Simulation summary

As2 Sn2 Sr1 [R-3m] by PET-MAD-S 1.6 (machine-learned potential) → volume 28.2 Å³/atom; vs experimental value: volume 27.27 Å³/atom (diffraction)
(10-10) F6 Ga1 Ni1 surface [R-3], film thickness 4.2 Å by PBEsol → largest spin moment on one atom 1.965 μB
Ba2 La1 O6 Ru1 [P-1], zirconium substituting for lanthanum, substitution level 1/4 by PBEsol (remark: not the ground state) → substitution energy -1.37 eV
Al3 As1 P1 Sb1 [C222], neutral missing antimony atom (site 2 of 2), 72-site supercell, all Δμ = 0 relative to the elemental phases by PBEsol+D3 (remark: doubtful: it includes the strain energy of another functional's geometry) → formation energy 1.95 eV
AgCu4 [C2/m] by r2SCAN → formation energy 0.08 eV/atom
In5 Rh1 Sc1 [P4/mmm] by r2SCAN → lattice constant a 4.564 Å, lattice constant c 7.320 Å
Ag2 F5 Zn1 [Cc] by PBEsol → lattice constant a 11.82 Å, lattice constant b 5.459 Å, lattice constant c 7.493 Å
ordered Mg6ZnIn1.5Ga0.5 [P-6] by MS2 (remark: doubtful: it includes the strain energy of another functional's geometry) → formation energy -0.10 eV/atom